Simulation summary

Mg2GeS4 (Pnma); r2SCAN meta-GGA; energy of formation: -1.2 eV/atom
V<sub>2</sub>O<sub>5</sub> (C2/c); r2SCAN meta-GGA; energy of formation: -2.4 eV/atom; vs observed: V2O5 (Pmmn): formation enthalpy -1550 kJ/mol (298 K, Kubaschewski thermochemical tables)
Co<sub>2</sub>IrSb (I-4m2); r2SCAN meta-GGA; energy of formation: 0.1 eV/atom
AlWO<sub>4</sub> (P2<sub>1</sub>/m); r2SCAN+U; energy of formation: -2.5 eV/atom
MgAuInS<sub>2</sub> (P2<sub>1</sub>/m); r2SCAN+rVV10; energy of formation: -0.9 eV/atom
InTi<sub>3</sub>N<sub>3</sub> (P4/mmm); r2SCAN meta-GGA; energy of formation: -1.6 eV/atom
MnTe<sub>2</sub> (P-3m1); r2SCAN meta-GGA; energy of formation: -0.4 eV/atom; vs observed: MnTe2 (Pa-3): formation enthalpy -124.7 kJ/mol (powder, 298 K, EMF with liquid electrolyte)
TaN<sub>2</sub> (C2/m); r2SCAN meta-GGA; energy of formation: -1.1 eV/atom
NiFeHTeO<sub>6</sub> (P2<sub>1</sub>); r2SCAN+U; energy of formation: -1.3 eV/atom
IrV2O7 (Pnma); r2SCAN+rVV10; energy of formation: -2.0 eV/atom
NiPd2Au2 (C2/m); r2SCAN meta-GGA; energy of formation: 0.0 eV/atom
Ti2VO6 (Ima2); r2SCAN+U; energy of formation: -3.0 eV/atom